Computed values

formula; space group; system; measured; method; volume [Å³ per atom]
orthorhombic Ni2Ge; -; -; -; MACE-MPA-0 (machine-learned potential); 12
NiCoRuSi6; #156; +2% biaxial strain in the (0001) plane; -; DFT (PBEsol); 14
SiO2; #152; +2.4% biaxial strain in the (0001) plane; unstrained SiO2 (P3121): volume = 12.56 Å³/atom (diffraction); non-SCC DFTB (tight binding); 13
GaIn4P3Sb2; #8; -; -; DFT (PBEsol); 28
wurtzite AlP; -; -; -; GFN1-xTB (tight binding); 22
Cu10GdSr; #191; -; -; DFT (PBE); 16
Pb2Ni3; #166; -; -; DFT (PBEsol); 16
BiNbLi2O6; #148; -; -; DFT (PBEsol); 11
ZrTaCSi; R3m; -; -; MACE-MPA-0 (machine-learned potential); 15
SnGeSb2Te5; #8; -; -; DFT (PBE); 33
HfSi; #65; -; HfSi (Pnma): volume = 16.97 Å³/atom (diffraction); DFT-LDA; 17
Bi6TeSe5; #156; -; -; PBE+D3(BJ); 30
VHfO4; #113; -; -; SevenNet-l3i5 (machine-learned potential); 11
ZnTe; -; -0.75% biaxial strain in the (001) plane; unstrained ZnTe (F-43m): volume = 28.22 Å³/atom (diffraction); bond-order (force field); 27
Al4P2AsSb; #8; -; -; DFT (PBE); 24
WSSe; P-6m2; at 3 GPa; -; PBE+D3(BJ); 18
BaSrTi2O6; Pmm2; -; -; r²SCAN+rVV10; 12
Ti2ZrHfO8; #119; -; -; SevenNet-0+D3(BJ) (machine-learned potential); 12
ZnSnCd2O4; #6; -; -; MACE-MPA-0+D3(BJ) (machine-learned potential); 15
HgPb3S2Se2; #8; -; -; PET-OMat-S (machine-learned potential); 34
ZrHfSi2O8; #115; -; -; DFT (PBE); 10
Ti2CN; #164; +1.5% uniaxial strain along [0001]; -; MACE-MPA-0 (machine-learned potential); 10
InGa3Te2Se2; P3m1; at 1 GPa; -; PBE+D3(BJ); 27
Pb2TeSeO6; #6; -3% uniaxial strain along [010]; -; SevenNet-l3i5 (machine-learned potential); 17